Computed values

## hexagonal TiRh₃ in #194
TM results
remark: doubtful: it includes the strain energy of another functional's geometry
formation enthalpy: -0.60 eV/atom

## rhombohedral Ge₃Sc₂Se₃Te₃ in #160, +3.6% biaxial strain parallel to (0001)
r2SCAN+rVV10 results
lattice parameter a: 4.077 angstrom
cell parameter along the c axis: 63.19 angstrom
theoretical density: 5.081 g/cc
average nearest-neighbor distance: 2.750 angstrom
minimum distance from Te to its nearest neighbors: 2.763 angstrom
longest Te–neighbour distance in the first coordination sphere: 2.784 angstrom

## rhombohedral Zr₃IrNi₃Si₅ in #160
PBEsol results
mean density of states in a window of roughly ±0.4 eV centred on E_F: 0.477 states/eV per atom

## tetragonal CaCrO₂ in #123, lattice fixed to that of CaCuO₂
SCAN results
net magnetization: 0.80 μB per atom

## Y3Ru2Au in P4/mmm
PET-OMat-S (machine-learned potential) results
mean atomic volume: 20.9 Å^3/atom

## rock-salt CaO in Fm-3m, -1.2% biaxial strain in the (110) plane
PBEsol results
mean atomic volume: 13.4 Å^3/atom
measured: unstrained CaO (Fm-3m): volume 13.92 Å³/atom (300 K, diffraction)

## rhombohedral Mg₂Cu₃SbO₆ in #167, -2.4% biaxial strain parallel to (10-10)
r2SCAN results
lattice parameter a: 5.388 angstrom
cell parameter along the c axis: 33.63 angstrom
theoretical density: 5.508 g/cc
average nearest-neighbor distance: 1.861 angstrom
minimum distance from Cu to its nearest neighbors: 1.811 angstrom
longest Cu–neighbour distance in the first coordination sphere: 1.811 angstrom
measured: unstrained Mg2Cu3SbO6 (R-3c): a = 5.344, c = 34.327 Å

## rhombohedral NiGeO₃ in #148, R-3-ordered, unlike-pair fraction 25%
vdW-DF-C09 results
maximum spin magnetic moment on a single atom: 1.552 μ_B

## monoclinic ordered GaP₀.₆As₀.₄ in #5
GFN1-xTB (tight binding) results
mean atomic volume: 23.0 Å^3/atom

## tetragonal Ti₄W₅ in #139, +2.4% uniaxial deformation along [100]
r2SCAN results
mean atomic volume: 16.3 Å^3/atom

## rhombohedral CaReF₆ in #148, -2.4% uniaxial deformation along [0001]
PBEsol results
remark: doubtful: the cell may not be fully relaxed
E_onset (α = 10 μm⁻¹): 5.688 eV
power reflection coefficient at 589 nm: 4.107 %
refractive index n (λ = 589 nm): 1.508
refractive index n (λ = 193 nm): 1.574
imaginary part of the refractive index at 193 nm: 0.907

## Ag2Ta2Se5S in Cm, -1% uniaxial strain along [010]
r2SCAN results
mean density of states in a window of roughly ±0.2 eV centred on E_F: 0.036 states/eV per atom
strain energy per atom: 0.968 meV per atom
uniaxial normal stress (compression negative): -1.409 GPa